Measurements on CdSe (P63mc) find a volume of 28.05 Å³/atom (diffraction).
Q: What does PET-OMAD-S+D3(BJ) (machine-learned potential) give for hexagonal cadmium(II) selenide?
A: The cell volume per atom is 27 Å³ per atom.